Simulation summary

Crystal & Space group & Case & Functional & Remark & Result & lab value \\
\hline
Ti$_6$PdIn & Pm$\bar{3}$ & - & LDA & - & DOS within ~0.4 eV of E$_F$ 1.331 states/eV per atom & - \\
Fr$_2$LaAgBr$_6$ & Fm$\bar{3}$m & sulfur substitutional on bromine, 1 in 18 & r²SCAN+D3(BJ)-ATM & - & substitution energy E$_{sub}$ 2.58 eV & - \\
Fe$_2$TlSe$_2$ & I4/mmm & copper substitutional on iron, 1 in 10 & HSE06 & - & net magnetic moment of the simulation cell (spin only) 32 Bohr magnetons; maximum site-projected spin moment 3.418 Bohr magnetons & - \\
ZrMoN2 & Pnma & C substituting for N (next to 3 Mo and 3 Zr), 1 in 16 & r2SCAN & - & substitution energy E$_{sub}$ 1.01 eV & - \\
Mg$_5$Rh$_6$Bi (010) surface & Cmmm & 6.6 Å film & r2SCAN & - & ⟨d$_{NN}$⟩ 2.662 angstrom; extent of the slab's atomic coordinates along the surface normal 4.767 angstrom; minimum distance between any two atoms 2.602 angstrom & - \\
Ta$_3$IrRh$_2$ (101) surface & P4/mmm & 5.5 Å film & HSE06 & - & work function 4.03 eV & - \\
Ti$_4$V$_2$PdAu & Pm & - & PET-OMAD-S (machine-learned potential) & - & mixing energy relative to Ti$_2$VAu and Ti$_2$VPd in the Ama2 structure 1.302 meV/atom & - \\
BaRuP (101) surface & P4/nmm & 7.4 Å film & r²SCAN+SOC & - & DOS within ~0.2 eV of E$_F$ 0.592 states/eV per atom & - \\
Na$_2$TlNbO$_4$ (100) surface & I$\bar{4}$2m & 5.9 Å film & r2SCAN & - & ionization energy 6.39 eV & - \\
HgZn7SeTe7 & Pm & Sb substituting for Te (site 3 of 7), 1 in 14 & r2SCAN & - & substitution energy E$_{sub}$ 1.24 eV & - \\
scheelite-type calcium molybdate & - & tantalum substitutional on calcium, 1 in 4 & DD-PBE0 & doubtful: the moment doesn't fit the electron count, so bands are partly filled on this k-mesh & theoretical widest DOS gap near the Fermi level E$_F$ 2.733 eV; theoretical gap between the highest occupied and lowest unoccupied levels 0.000 eV; net magnetic moment of the simulation cell (spin only) 2 Bohr magnetons; maximum site-projected spin moment 0.498 Bohr magnetons & undoped CaMoO4 (tetragonal scheelite, I41/a): band gap 3.79 eV (powder, UV-vis diffuse reflectance) \\
UAuSb$_2$ & P4/nmm & neutral missing uranium atom, 32-atom cell, from the pure elements & PET-OMat-S (machine-learned potential) & - & formation energy 1.20 eV & - \\